Relaxed structures from a DFT study of Ca on Nb's site in LiNbO3 (R3c)

They can include metastable forms and reference structures, such as a clean host or a free molecule. Learned potentials proposed many of the starting structures, and made any amorphous part.

A periodic cell (CaLi38Nb37O114, charge -2, atomic moments summing to 0.8 μB), relaxed in r2SCAN with forces of up to 0.11 eV/Å left:
190
Lattice="7.7065 10.3818 4.6279 12.8441 -1.4831 -4.6279 -5.1376 11.8649 -4.6279" pbc="T T T"
Li 7.709 10.403 -9.175
O 6.023 10.473 -7.765
O 8.62 11.827 -7.771
O 8.471 8.91 -7.748
Li 7.691 13.383 -6.993
Li 5.184 8.898 -6.916
Li 10.26 8.958 -6.908
Nb 10.272 5.95 -6.231
Nb 2.581 10.393 -6.229
Ca 7.707 10.433 -6.222
Nb 10.277 14.817 -6.231
O 12.176 3.021 -5.365
O 9.281 4.572 -5.359
O 11.949 5.75 -5.359
O 6.79 5.751 -5.356
O 1.558 9.038 -5.365
O -0.9 10.215 -5.357
O 1.882 11.937 -5.353
O 12.185 11.914 -5.355
O 6.809 12.324 -5.352
O 4.123 13.491 -5.379
O 6.817 14.611 -5.374
O 11.968 14.65 -5.361
O 9.606 16.366 -5.357
O 11.863 17.936 -5.362
O 4.351 7.424 -5.322
O 9.6 7.455 -5.321
O 6.551 8.803 -5.301
O 11.975 8.963 -5.321
O 4.222 10.227 -5.324
O 9.678 10.184 -5.293
O 9.306 13.475 -5.326
Li 10.299 2.962 -4.644
Li 7.701 7.406 -4.623
Li 12.84 7.391 -4.582
Li 2.554 7.462 -4.576
Li -0.004 11.87 -4.601
Li 5.047 11.909 -4.583
Li 10.323 11.874 -4.623
Li 7.731 16.343 -4.583
Li 12.842 16.327 -4.606
Nb 5.249 8.895 -3.954
Nb 10.244 8.999 -3.954
Nb 10.254 -0.016 -3.936
Nb 7.689 4.478 -3.949
Nb 12.895 4.468 -3.946
Nb -0.005 8.908 -3.915
Nb -2.562 13.369 -3.912
Nb 2.556 13.367 -3.92
Nb 12.847 13.356 -3.924
Nb 10.254 17.84 -3.945
Nb 15.427 17.817 -3.908
Nb 7.717 13.376 -3.843
O 8.563 -0.157 -3.052
O 10.943 1.568 -3.093
O 3.574 3.086 -3.055
O 8.689 3.103 -3.053
O 13.871 3.091 -3.057
O 6.026 4.284 -3.052
O 13.568 5.994 -3.05
O 11.351 7.538 -3.053
O 3.432 8.676 -3.052
O 0.704 10.453 -3.061
O 5.86 10.489 -3.07
O 16.107 10.463 -3.064
O 8.68 11.942 -3.08
O 3.599 12.016 -3.06
O 13.838 11.981 -3.053
O 11.157 13.16 -3.057
O 3.265 14.904 -3.054
O 11.269 16.455 -3.066
O 3.467 17.617 -3.055
O 5.842 1.55 -3.039
O 11.207 4.275 -3.046
O 3.251 5.954 -3.018
O 8.389 5.999 -3.049
O 0.971 7.538 -3.049
O -1.681 8.741 -3.034
O 8.594 8.73 -3.029
O 13.787 8.752 -3.005
O -1.548 11.993 -3.038
O 0.905 13.19 -3.039
O 16.3 13.199 -3.046
O -1.843 14.913 -3.047
O 13.527 14.879 -3.045
O 8.419 14.963 -3.05
O 0.993 16.425 -3.037
O 6.133 16.442 -3.044
O 16.414 16.419 -3.049
O 13.729 17.609 -3.04
O 8.593 17.651 -3.043
O 10.961 19.355 -3.041
O 6.098 7.516 -2.939
O 11.02 10.427 -2.936
O 6.069 13.257 -2.92
Li 10.302 5.965 -2.353
Li 7.697 1.487 -2.306
Li 0.024 5.939 -2.294
Li 5.128 5.927 -2.273
Li 15.419 5.962 -2.299
Li 2.603 10.377 -2.344
Li 7.711 10.377 -2.267
Li 12.877 10.384 -2.277
Li 0.005 14.825 -2.29
Li 10.294 14.849 -2.313
Li 5.128 14.87 -2.275
Li 15.4 14.85 -2.315
Li 7.705 19.299 -2.292
Nb 10.24 2.962 -1.67
Nb 0.022 2.968 -1.604
Nb 5.143 2.973 -1.609
Nb 7.705 7.417 -1.598
Nb 12.785 7.43 -1.641
Nb 17.985 7.432 -1.609
Nb 2.615 7.478 -1.642
Nb 0.001 11.836 -1.592
Nb 5.149 11.875 -1.597
Nb 10.306 11.86 -1.6
Nb 15.41 11.876 -1.617
Nb 2.566 16.321 -1.604
Nb 7.714 16.337 -1.594
Nb 12.802 16.353 -1.614
Nb 5.129 20.766 -1.599
O 4.17 1.605 -0.751
O 1.723 2.811 -0.776
O 1.571 6.08 -0.757
O 17.264 8.986 -0.783
O 19.56 10.512 -0.75
O 1.718 11.698 -0.753
O 17.085 11.714 -0.772
O 9.572 13.41 -0.758
O 11.833 14.937 -0.761
O 4.141 19.376 -0.765
O 1.898 0.064 -0.729
O 6.823 2.811 -0.729
O 4.469 4.521 -0.731
O 9.617 4.499 -0.744
O 6.749 6.044 -0.697
O 11.864 6.044 -0.724
O 4.254 7.235 -0.714
O 9.399 7.241 -0.737
O 14.52 7.221 -0.748
O 1.887 8.969 -0.717
O 7.035 8.963 -0.716
O 12.171 8.969 -0.71
O 4.173 10.492 -0.747
O 9.286 10.512 -0.725
O 14.409 10.517 -0.734
O 6.828 11.689 -0.719
O 11.951 11.731 -0.688
O 4.447 13.398 -0.703
O 14.719 13.412 -0.734
O 1.59 14.945 -0.727
O 6.723 14.976 -0.72
O 4.256 16.134 -0.738
O 9.383 16.167 -0.715
O 1.877 17.849 -0.749
O 7.009 17.879 -0.731
O 1.677 20.59 -0.736
Li 2.578 4.482 -0.014
Li 7.723 4.453 0.027
Li 5.144 8.899 0.02
Li 10.28 8.909 0.013
Li 15.386 8.9 -0.019
Li 2.571 13.347 0.008
Li 7.709 13.363 0.021
Li 12.847 13.372 0.015
Li 5.127 17.796 0.016
Nb 5.145 5.937 0.722
Nb 10.283 5.942 0.7
Nb 2.576 10.396 0.698
Nb 7.717 10.391 0.716
Nb 12.85 10.386 0.725
Nb 5.14 14.841 0.717
Nb 10.281 14.83 0.694
O 3.477 5.777 1.595
O 5.838 7.484 1.582
O 10.965 7.482 1.577
O 3.586 9.027 1.558
O 8.705 9.018 1.582
O 13.824 9.02 1.589
O 6.041 10.222 1.584
O 11.167 10.215 1.587
O 8.413 11.924 1.585
O 6.14 13.474 1.574
O 8.597 14.648 1.56
O 5.837 16.375 1.586
Li 7.713 7.412 2.339
Li 5.138 11.886 2.322
Li 10.292 11.877 2.34

A periodic cell (CaLi38Nb37O114, atomic moments summing to 0.8 μB), relaxed in r2SCAN with forces of up to 0.15 eV/Å left:
190
Lattice="7.7065 10.3818 4.6279 12.8441 -1.4831 -4.6279 -5.1376 11.8649 -4.6279" pbc="T T T"
O 6.032 10.481 -7.772
O 8.425 8.931 -7.727
Li 10.313 8.906 -7.163
O 9.028 11.602 -7.219
Li 5.112 8.871 -6.928
Li 7.625 13.476 -6.759
Nb 10.284 6.001 -6.27
Nb 2.593 10.394 -6.224
Nb 10.29 14.869 -6.219
Ca 7.471 10.29 -6.102
O 9.583 11.092 -6.115
O 9.28 4.624 -5.351
O 9.561 7.602 -5.406
O 11.713 9.098 -5.38
O -0.906 10.211 -5.36
O 1.912 11.947 -5.351
O 12.198 11.949 -5.371
O 11.969 14.671 -5.353
O 9.621 16.435 -5.367
O 12.166 3.035 -5.349
O 6.785 5.752 -5.344
O 11.903 5.82 -5.318
O 4.265 7.375 -5.288
O 6.445 8.641 -5.282
O 1.568 9.045 -5.344
O 4.239 10.224 -5.329
O 6.894 12.234 -5.298
O 4.151 13.515 -5.341
O 9.292 13.585 -5.285
O 6.81 14.806 -5.328
O 11.856 17.938 -5.339
Li 10.301 2.988 -4.602
Li 2.509 7.422 -4.566
Li 7.685 7.38 -4.611
Li 12.889 7.431 -4.625
Li 0.097 11.778 -4.631
Li 5.103 11.91 -4.587
Li 7.748 16.329 -4.559
Li 12.851 16.335 -4.584
Li 15.361 20.673 -4.604
Li 10.378 12.074 -4.521
Nb -2.227 13.419 -4.147
Nb 7.777 4.479 -3.971
Nb 10.263 0.026 -3.903
Nb 12.868 4.47 -3.915
Nb 10.332 8.765 -3.858
Nb 0.019 8.857 -3.946
Nb 5.181 8.864 -3.908
Nb 7.616 13.298 -3.924
Nb 2.591 13.372 -3.913
Nb 12.878 13.375 -3.903
Nb 10.285 17.799 -3.882
Nb 15.387 17.819 -3.884
O -1.453 11.97 -3.174
O 5.846 1.571 -3.096
O 6.038 4.341 -3.056
O 11.162 4.288 -3.06
O 8.39 6.031 -3.058
O -1.698 8.714 -3.07
O 13.693 8.711 -3.056
O 8.563 8.773 -3.143
O 10.892 10.434 -3.142
O 8.69 11.966 -3.072
O 11.173 13.161 -3.06
O -1.838 14.912 -3.051
O 8.57 -0.158 -3.04
O 10.963 1.579 -3.025
O 3.576 3.07 -3.043
O 8.687 3.115 -3.042
O 13.836 3.096 -3.024
O 3.242 5.94 -2.981
O 13.53 6.004 -3.008
O 0.956 7.496 -3.037
O 11.24 7.456 -2.966
O 3.381 8.663 -3.041
O 0.679 10.403 -3.028
O 5.818 10.448 -3.039
O 16.073 10.449 -3.045
O 3.565 12.005 -3.029
O 13.84 11.987 -3.033
O 0.916 13.197 -3.032
O 16.296 13.197 -3.016
O 3.263 14.916 -3.038
O 13.531 14.893 -3.023
O 8.347 14.967 -3.039
O 0.992 16.434 -3.023
O 11.257 16.413 -3.041
O 16.384 16.436 -3.024
O 6.09 16.479 -2.993
O 3.454 17.641 -3.027
O 13.688 17.606 -3.031
O 8.611 17.658 -3.027
O 10.973 19.353 -3.021
O 6.063 7.516 -2.885
O 6.002 13.237 -2.916
Li 7.731 1.478 -2.302
Li 0.02 5.91 -2.283
Li 15.433 5.936 -2.291
Li 5.101 5.976 -2.257
Li 2.569 10.364 -2.325
Li 7.7 10.384 -2.283
Li 12.823 10.394 -2.318
Li 10.241 14.815 -2.333
Li 5.122 14.867 -2.252
Li 15.389 14.858 -2.306
Li 7.686 19.281 -2.284
Li 10.256 5.887 -2.225
Li 0.042 14.856 -2.246
Nb 5.259 3.105 -1.727
Nb -0.011 2.968 -1.584
Nb 10.299 3.006 -1.589
Nb 7.689 7.42 -1.595
Nb 17.959 7.443 -1.59
Nb 2.589 7.462 -1.617
Nb -0.01 11.89 -1.633
Nb 5.13 11.878 -1.58
Nb 10.249 11.857 -1.622
Nb 15.408 11.867 -1.591
Nb 2.575 16.337 -1.589
Nb 7.723 16.261 -1.619
Nb 12.8 16.346 -1.559
Nb 5.121 20.781 -1.579
Nb 12.901 7.414 -1.546
O 4.289 1.583 -0.813
O 17.273 8.998 -0.761
O 11.942 11.655 -0.778
O 6.839 2.818 -0.739
O 4.469 4.504 -0.727
O 9.583 4.564 -0.744
O 1.527 6.083 -0.727
O 6.75 6.057 -0.679
O 11.887 6.073 -0.673
O 4.234 7.225 -0.701
O 9.391 7.271 -0.743
O 14.561 7.288 -0.69
O 1.86 8.961 -0.708
O 7.036 8.974 -0.718
O 12.159 8.96 -0.729
O 4.12 10.501 -0.718
O 9.278 10.494 -0.727
O 14.424 10.499 -0.723
O 19.586 10.503 -0.685
O 1.641 11.672 -0.726
O 6.81 11.691 -0.709
O 17.098 11.714 -0.746
O 4.436 13.392 -0.658
O 9.571 13.378 -0.734
O 14.728 13.417 -0.716
O 11.84 14.908 -0.737
O 1.592 14.96 -0.714
O 6.706 14.967 -0.676
O 4.251 16.137 -0.706
O 9.379 16.121 -0.692
O 1.874 17.857 -0.728
O 7.043 17.87 -0.749
O 4.139 19.41 -0.733
O 1.658 20.576 -0.733
O 1.882 0.09 -0.644
O 1.665 2.767 -0.631
Li 12.837 13.324 -0.081
Li 2.553 4.524 0.009
Li 5.131 8.905 0.016
Li 10.275 8.904 0.032
Li 2.555 13.344 0.028
Li 7.702 13.351 0.035
Li 5.153 17.81 -0.027
Li 7.736 4.469 0.052
Li 15.431 8.933 0.05
Nb 5.151 5.946 0.736
Nb 10.269 5.959 0.724
Nb 2.553 10.386 0.714
Nb 7.693 10.389 0.722
Nb 12.842 10.388 0.715
Nb 5.126 14.843 0.744
Nb 10.287 14.831 0.709
O 3.457 5.775 1.577
O 5.817 7.489 1.595
O 10.936 7.512 1.593
O 3.543 9.024 1.593
O 8.685 9.046 1.618
O 13.821 9.033 1.599
O 6.017 10.22 1.59
O 11.161 10.227 1.592
O 8.389 11.93 1.605
O 6.127 13.479 1.631
O 8.614 14.616 1.608
O 5.812 16.387 1.637
Li 10.264 11.882 2.16
Li 5.101 11.871 2.332
Li 7.693 7.433 2.363

A periodic cell (CaLi38Nb37O114, charge +2, atomic moments summing to 0.9 μB), relaxed in r2SCAN:
190
Lattice="7.7065 10.3818 4.6279 12.8441 -1.4831 -4.6279 -5.1376 11.8649 -4.6279" pbc="T T T"
O 5.892 10.35 -7.917
O 8.512 8.843 -7.807
O 8.531 11.779 -7.71
Li 7.734 13.443 -7.109
Li 10.302 8.849 -7.04
Ca 7.463 10.201 -6.485
Nb 10.256 5.96 -6.22
Nb 2.604 10.385 -6.2
Nb 10.295 14.831 -6.239
O 4.961 7.685 -5.544
O 6.242 8.444 -5.481
O 6.884 5.708 -5.365
O 9.555 7.545 -5.373
O 12.134 11.945 -5.353
O 6.828 14.503 -5.375
O 12.163 3.025 -5.346
O 9.307 4.574 -5.342
O 11.932 5.782 -5.335
O 1.589 9.02 -5.331
O 11.723 9.086 -5.342
O -0.899 10.213 -5.349
O 4.27 10.257 -5.29
O 1.867 11.91 -5.327
O 4.123 13.433 -5.339
O 9.248 13.441 -5.337
O 11.947 14.666 -5.328
O 9.586 16.352 -5.325
O 11.833 17.936 -5.347
O 9.258 10.473 -5.051
Li 12.89 16.361 -4.776
Li 10.292 2.97 -4.642
Li 12.853 7.422 -4.616
Li -0.047 11.882 -4.641
Li 7.689 16.353 -4.648
Li 7.714 7.296 -4.539
Li 2.387 7.416 -4.474
Li 10.357 12.009 -4.534
O 8.091 10.906 -4.448
Li 4.914 11.904 -4.423
Nb 10.2 -0.014 -3.967
Nb 12.865 13.249 -3.981
Nb 15.484 17.748 -4.008
Nb 7.716 4.41 -3.903
Nb 12.831 4.463 -3.915
Nb -0.012 8.918 -3.912
Nb -2.661 13.35 -3.893
Nb 2.518 13.351 -3.913
Nb 7.805 13.507 -3.872
Nb 10.268 17.775 -3.902
Nb 10.301 8.838 -3.849
Nb 5.092 8.941 -3.772
O 13.759 17.514 -3.194
O 6.044 4.253 -3.05
O 3.262 6.057 -3.066
O 3.371 8.728 -3.073
O 8.571 8.665 -3.065
O 13.714 8.703 -3.052
O 16.088 10.438 -3.08
O 13.842 11.941 -3.053
O 6.079 13.095 -3.145
O 16.329 13.142 -3.059
O 13.656 14.812 -3.062
O 3.269 14.874 -3.062
O 0.987 16.415 -3.052
O 6.172 16.409 -3.056
O 16.442 16.383 -3.066
O 3.477 17.579 -3.082
O 8.54 -0.174 -3.042
O 10.98 1.44 -2.989
O 5.826 1.534 -3.007
O 8.723 3.034 -3.042
O 3.581 3.119 -3.034
O 13.851 3.123 -3.034
O 11.177 4.221 -3.025
O 8.373 5.963 -3.024
O 13.528 5.995 -3.033
O 0.959 7.542 -3.035
O 6.064 7.549 -2.951
O 11.25 7.485 -2.999
O -1.674 8.72 -3.03
O 10.935 10.429 -2.976
O 0.656 10.462 -3.014
O 5.864 10.472 -3.042
O -1.63 11.987 -3.018
O 3.549 12.005 -3.021
O 0.845 13.181 -3.027
O 11.235 13.177 -3.017
O -1.911 14.89 -3.02
O 8.471 14.97 -3.004
O 11.292 16.476 -2.961
O 8.59 17.638 -3.023
O 10.917 19.336 -3.028
O 8.748 12.186 -2.839
Li 12.773 19.124 -2.659
Li 7.765 10.403 -2.35
Li 7.678 1.469 -2.286
Li -0.015 5.938 -2.285
Li 5.13 5.909 -2.289
Li 10.274 5.867 -2.262
Li 15.417 5.926 -2.301
Li 12.859 10.348 -2.262
Li 2.538 10.411 -2.274
Li -0.021 14.847 -2.346
Li 5.163 14.819 -2.333
Li 15.553 14.767 -2.303
Li 7.722 19.311 -2.297
Li 10.337 14.864 -2.211
Nb 13.027 16.123 -1.794
Nb 10.248 2.904 -1.617
Nb -0.011 2.963 -1.607
Nb 5.12 2.955 -1.58
Nb 2.555 7.398 -1.576
Nb 7.712 7.407 -1.574
Nb 12.87 7.412 -1.58
Nb 17.97 7.427 -1.623
Nb 15.413 11.833 -1.614
Nb -0.032 11.859 -1.636
Nb 5.157 11.892 -1.58
Nb 2.603 16.276 -1.63
Nb 7.697 16.377 -1.562
Nb 5.138 20.772 -1.619
Nb 10.345 11.86 -1.533
O 17.219 8.981 -0.839
O 19.537 10.506 -0.764
O 17.099 11.702 -0.761
O 4.482 13.437 -0.757
O 1.9 17.826 -0.824
O 4.167 19.34 -0.818
O 1.669 20.564 -0.78
O 1.877 0.054 -0.736
O 4.134 1.615 -0.719
O 1.677 2.794 -0.742
O 6.816 2.788 -0.719
O 4.445 4.525 -0.734
O 9.641 4.457 -0.729
O 1.565 6.042 -0.724
O 6.714 6.044 -0.713
O 11.86 6.039 -0.731
O 9.391 7.216 -0.719
O 14.527 7.229 -0.709
O 4.224 7.25 -0.713
O 1.872 8.972 -0.747
O 7.049 8.966 -0.726
O 12.172 8.96 -0.725
O 4.151 10.517 -0.746
O 9.326 10.512 -0.695
O 14.432 10.48 -0.719
O 1.62 11.678 -0.731
O 6.831 11.702 -0.723
O 12.028 11.721 -0.693
O 14.749 13.384 -0.734
O 9.68 13.456 -0.696
O 1.592 14.917 -0.749
O 6.744 14.957 -0.739
O 11.898 15.065 -0.721
O 4.274 16.134 -0.737
O 9.381 16.178 -0.702
O 6.99 17.893 -0.709
Li 2.56 4.436 0.017
Li 7.728 4.443 0.002
Li 5.149 8.899 0.027
Li 10.292 8.888 0.028
Li 15.397 8.878 0.023
Li 2.609 13.327 0.001
Li 7.744 13.359 0.009
Li 5.142 17.787 0.021
Li 12.872 13.36 0.062
Nb 5.144 5.914 0.713
Nb 10.304 5.926 0.715
Nb 2.556 10.364 0.701
Nb 7.716 10.391 0.712
Nb 12.871 10.371 0.74
Nb 5.162 14.855 0.715
Nb 10.277 14.855 0.732
O 3.466 5.742 1.623
O 5.803 7.471 1.566
O 10.981 7.466 1.574
O 3.545 9.001 1.552
O 8.708 9.021 1.578
O 13.836 9.013 1.62
O 6.032 10.203 1.562
O 11.176 10.2 1.589
O 8.404 11.934 1.581
O 6.153 13.477 1.564
O 8.616 14.682 1.596
O 5.835 16.381 1.611
Li 7.707 7.391 2.269
Li 5.141 11.859 2.289
Li 10.279 11.877 2.341
Li 7.666 10.372 4.513

A periodic cell (CaLi16Nb15O48, charge +1), relaxed in r2SCAN with forces of up to 0.36 eV/Å left:
80
Lattice="-5.1376 -8.8986 0 -10.2753 0 0 -5.1376 -2.9662 -9.2559" pbc="T T T"
Li -12.816 -7.41 -9.164
Li -15.41 -3.048 -9.131
Nb -18.023 -10.408 -8.587
Nb -15.331 -5.97 -8.594
Nb -12.699 -10.342 -8.53
Nb -10.245 -5.932 -8.47
O -6.779 -6.178 -7.786
O -14.617 -4.458 -7.797
O -11.762 -2.784 -7.764
O -17.156 -8.854 -7.679
O -14.348 -7.305 -7.654
O -6.769 -2.878 -7.698
O -14.484 -10.465 -7.634
O -9.31 -10.445 -7.634
O -12.116 -8.824 -7.595
O -11.942 -6.095 -7.63
O -9.261 -7.244 -7.521
O -9.626 -4.402 -7.504
Li -7.662 -4.511 -7.194
Li -12.784 -4.4 -7.183
Li -15.274 -8.819 -6.913
Li -10.288 -8.928 -6.813
Nb -7.529 -7.589 -6.386
Nb -10.144 -2.739 -6.344
Nb -12.833 -7.335 -6.162
Ca -5.081 -3.091 -6.163
O -7.852 -5.633 -5.494
O -11.728 -3.97 -5.486
O -6.566 -4.849 -5.425
O -13.031 -3.214 -5.44
O -16.069 -10.256 -5.317
O -10.963 -10.116 -5.264
O -13.797 -8.745 -5.302
O -8.611 -8.662 -5.292
O -16.228 -7.607 -5.335
O -11.157 -7.472 -5.301
O -13.603 -5.844 -5.27
O -8.663 -3.104 -5.25
Li -12.789 -10.301 -4.609
Li -17.868 -10.295 -4.506
Li -5.163 -6.044 -4.523
Li -10.34 -6.065 -4.344
Nb -10.299 -8.972 -3.94
Nb -15.362 -8.882 -3.871
Nb -12.903 -4.482 -3.752
Nb -7.735 -4.369 -3.747
O -9.558 -7.284 -3.066
O -11.855 -5.848 -3.051
O -9.485 -4.623 -3.141
O -4.399 -4.537 -3.076
O -6.779 -9.087 -3.006
O -14.738 -7.293 -3.004
O -6.923 -2.841 -3.034
O -4.077 -1.383 -3.044
O -9.246 -1.35 -3.01
O -11.925 -9.032 -2.929
O -6.791 -5.768 -2.895
O -12.177 -2.979 -2.905
Li -7.736 -7.431 -2.354
Li -12.815 -7.408 -2.293
Li -10.304 -2.982 -2.255
Li -5.104 -2.892 -2.186
Nb -10.196 -6.009 -1.584
Nb -5.134 -5.904 -1.551
Nb -7.675 -1.452 -1.579
Nb -2.565 -1.43 -1.551
O -11.258 -7.302 -0.76
O -10.88 -4.399 -0.799
O -8.636 -2.893 -0.798
O -13.554 -8.816 -0.697
O -8.414 -8.813 -0.689
O -6.068 -7.308 -0.674
O -8.537 -6.097 -0.695
O -13.695 -6.02 -0.74
O -3.579 -2.799 -0.651
O -11.155 -1.659 -0.73
O -6.032 -1.653 -0.653
O -5.792 -4.386 -0.636
Li -12.723 -4.362 -0.112
Li -10.302 -8.859 -0.043

A periodic cell (CaLi16Nb15O48, charge +1), relaxed in r2SCAN with forces of up to 0.42 eV/Å left:
80
Lattice="-5.1376 -8.8986 0 -10.2753 0 0 -5.1376 -2.9662 -9.2559" pbc="T T T"
Li -12.835 -7.503 -9.241
Li -10.238 -2.995 -9.23
Li -5.244 -2.994 -9.135
Nb -17.717 -10.341 -8.679
Nb -12.944 -10.416 -8.534
Nb -15.332 -5.9 -8.517
Nb -10.317 -5.867 -8.529
Li -10.369 -8.753 -8.095
O -17.283 -8.826 -7.662
O -12.231 -8.82 -7.694
O -9.247 -7.261 -7.712
O -14.66 -4.41 -7.721
O -9.565 -4.369 -7.662
O -11.833 -2.863 -7.655
O -6.793 -2.811 -7.691
O -14.589 -10.555 -7.627
O -14.466 -7.293 -7.574
O -11.932 -6.124 -7.586
O -6.84 -6.024 -7.627
O -9.29 -10.385 -7.524
Li -15.429 -8.924 -6.869
Li -12.867 -4.406 -6.864
Li -7.702 -4.318 -6.945
O -9.782 -9.571 -6.417
Nb -7.671 -7.219 -6.381
Nb -12.844 -7.49 -6.199
Nb -10.307 -3.017 -6.184
Ca -5.179 -3.013 -6.11
O -8.749 -9.006 -5.507
O -16.101 -10.37 -5.278
O -13.869 -8.828 -5.311
O -11.178 -7.782 -5.264
O -16.406 -7.676 -5.336
O -13.491 -5.975 -5.281
O -8.546 -6.033 -5.253
O -6.305 -4.665 -5.271
O -11.179 -4.417 -5.317
O -13.464 -3.246 -5.285
O -8.591 -3.169 -5.344
Li -15.383 -6.018 -4.619
Li -10.342 -5.938 -4.557
Li -12.825 -1.608 -4.566
Li -8.037 -1.554 -4.433
Nb -7.602 -4.476 -3.957
Nb -15.505 -8.903 -3.908
Nb -12.889 -4.405 -3.94
Nb -10.281 -8.769 -3.765
O -4.223 -1.416 -3.17
O -14.774 -7.361 -3.062
O -7.024 -2.864 -3.083
O -11.968 -9.073 -2.976
O -6.898 -9.074 -3.037
O -9.488 -7.368 -2.961
O -11.795 -5.859 -3.033
O -9.412 -4.609 -3.013
O -4.275 -4.639 -3.015
O -9.315 -1.334 -2.975
O -6.794 -5.835 -2.879
O -12.146 -2.926 -2.941
Li -12.875 -7.345 -2.407
Li -5.147 -2.955 -2.288
Li -10.291 -2.93 -2.329
Li -7.707 -7.409 -2.153
Nb -10.263 -5.731 -1.674
Nb -5.164 -5.959 -1.635
Nb -7.766 -1.468 -1.558
Nb -2.564 -1.509 -1.593
O -3.628 -2.826 -0.752
O -8.425 -8.841 -0.746
O -11.215 -7.315 -0.738
O -13.757 -6.158 -0.695
O -8.646 -6.114 -0.717
O -11.031 -4.363 -0.658
O -8.709 -2.904 -0.719
O -6.068 -1.681 -0.702
O -11.204 -1.648 -0.681
O -13.565 -8.869 -0.61
O -6.095 -7.282 -0.636
O -5.793 -4.465 -0.602
Li -2.651 -4.431 -0.104
